Task: estimate the PET-OMAD-S (machine-learned potential) result for the (110) surface plane of Rh5Pt3 [P4/mmm] (5.7 Å slab).
Answer: surface energy 2.40 J m⁻²

Task: estimate the HISS result for MnTiF6 [Fm-3m].
Answer: magnetization M 0.62 μ_B/atom

Task: estimate the PBEsol result for BaCaCdAsBi [Cmc21].
Answer: ΔE_f -0.88 eV atom⁻¹

Q: What does r2SCAN give for YFeIrSi2 [I-4m2]?
A: The cell parameter a is 4.019 Å, the lattice parameter c is 9.690 Å, the theoretical density is 8.342 g/cm^3, the average nearest-neighbor distance is 2.483 Å and the minimum atomic pair distance r_min is 2.329 Å.

Q: What does vdW-DF3-opt2 give for a two-dimensional (2D) nanosheet of CuP2BiSe6 [R-3] (2 layers thick)?
A: The ionization potential is 5.64 eV.

Q: What does HISS give for the (110) surface plane of MgPtPdAl [F-43m] (13.1 Å slab)?
A: The calculated band-gap energy is 0.00 eV.

In the lab, MoP (P-6m2) shows a volume of 14.35 Å³/atom (diffraction).
Q: What does MS0 give for WC-type MoP?
A: The volume per atom is 14.3 A^3/atom.

Task: estimate the MACE-MPA-0 (machine-learned potential) result for Zn2Ge2TeSe [Pm] (remark: doubtful: it relaxed to a cell whose proportions differ from the given one's by over 8%).
Answer: volume per atom 23.5 A^3/atom